| crystal | symmetry | system | theory | remark | result | expt. |
|---|---|---|---|---|---|---|
| trigonal Al3Pt2 | #164 | shear strain of +0.75% between the [0001] and [1-100] directions | GGA-PBEsol | - | density of states within about 0.2 eV of the Fermi level 0.174 states/eV per atom; energy relative to the unstrained cell 0.229 meV/atom; shear stress 0.616 GPa | - |
| Ti2NbWCo4Al4 | Cm | - | vdW-DF-C09 | - | density of states within about 0.4 eV of the Fermi level 0.694 states/eV per atom | - |
| tetragonal C2CrN3Ti4 | #107 | - | HSEsol | not the ground state; doubtful | volume 9 Å³/atom | - |
| cubic CoCu | #221 | pressure: 10 GPa | GGA-PBEsol | - | volume 10 Å³/atom | - |
| hexagonal CaRh3Sn2 | #191 | - | PET-MAD-S 1.6 (machine-learned potential) | - | lowest optical phonon at the zone centre (negative if imaginary) -53.27 cm⁻¹ | - |
| C8H2F4Se4 | C2/m | at 4.5 GPa | r2SCAN+D4 | - | computed smallest direct gap 1.391 eV | - |
| cubic PuZn2 | #227 | - | PET-OMat-S (machine-learned potential) | - | volume 19 Å³/atom | volume = 19.47 Å³/atom (diffraction) |
| Sr3ZnBi2O9 | P-3m1 | - | LDA | - | density of states within about 0.4 eV of the Fermi level 0.399 states/eV per atom | - |